Compound; Symmetry; System; experiment; Functional; Remark; Result
C₁₂O₁₂Ru₄S₄; I4̄3m, No. 217; under 1.5 GPa; -; DD-r2SCANH; -; calculated E_gap 4.5 eV
Mg₃Zn₃Se₅Te; P3m1, No. 156; -; -; PET-OMat-S (machine-learned potential); -; formation energy from the elements -0.9 eV per atom
Ti3Si4C7; R3m; -; -; r2SCAN meta-GGA; -; formation energy from the elements -0.3 eV per atom
Sr₂Ca₂AsBiO; I4mm, No. 107; -; -; SevenNet-0+D3(BJ) (machine-learned potential); without LO-TO splitting; highest-frequency Γ mode without LO–TO splitting 257 cm^-1
Nb₂RuCu₃; P6₃/mmc, No. 194; -; -; r2SCAN meta-GGA; -; "stiffness matrix element C33 317.8 GPa; stiffness matrix element C44 71.69 GPa; polycrystalline Poisson's ratio ν (Hill average) 0.363; vL (polycrystal) 5.485 km s⁻¹; vt (polycrystal) 2.546 km s⁻¹; Debye temperature (elastic) 354.1 K"
Be₂Ge₂PSbAs₂; P1, No. 1; P1 ordering, 58% unlike pairs; -; r2SCAN meta-GGA; -; energy relative to the C2 ordering 28.10 meV/atom
Ir2CoAl4; P4/mmm; -; -; PBEsol+DMFT; -; "maximum dynamically screened moment of a d shell in the paramagnetic state 0.346 μB; largest instantaneous d-shell moment m_inst 1.387 μB; quasi-particle mass in units of the bare band mass 1.342"
In₃Au₂P₅; P4/mmm, No. 123; -; -; WC; -; DOS near EF (about ±0.2 eV) 0.437 states/eV per atom
Ta2C3; Cmcm; -; -; GGA-PBEsol; -; mean atomic volume 10 Å^3/atom
C₃H₅N₅; P2₁/c, No. 14; under 2 GPa; C3H5N5 (P21/c) at ambient pressure: volume = 9.01 Å³/atom (298 K, diffraction); r2SCAN+D3(BJ); -; mean atomic volume 8 Å^3/atom
Sc₂Si₄O₁₁; P1̄, No. 2; uniaxially strained by +0.8% along [100]; -; r2SCAN+D3(BJ); -; mean atomic volume 14 Å^3/atom
GaAl₃As₂P₂; Pm, No. 6; uniaxially strained by -4.5% along [010]; -; r2SCAN meta-GGA; -; "longest Al–neighbour distance in the first coordination sphere 2.449 Å; mean transverse normal strain 1.033 %"
ScPtAu7; Imm2; -; -; r2SCAN meta-GGA; -; mean atomic volume 17 Å^3/atom
Ga4PAsSb2; Amm2; at 0.5 GPa; -; HSE06 hybrid DFT; -; "longest Ga–neighbour distance in the first coordination sphere 2.616 Å; volume change -0.888 %"
ZrC₁₂; Fm3̄m, No. 225; lattice fixed to that of ZrB₁₂; -; GGA-PBEsol; -; DOS near EF (about ±0.4 eV) 0.507 states/eV per atom
Pd₆Cu₂B; Fm3̄m, No. 225; biaxially strained by +1% in the (001) plane; -; r2SCAN meta-GGA; doubtful; elastic strain energy 1.088 meV/atom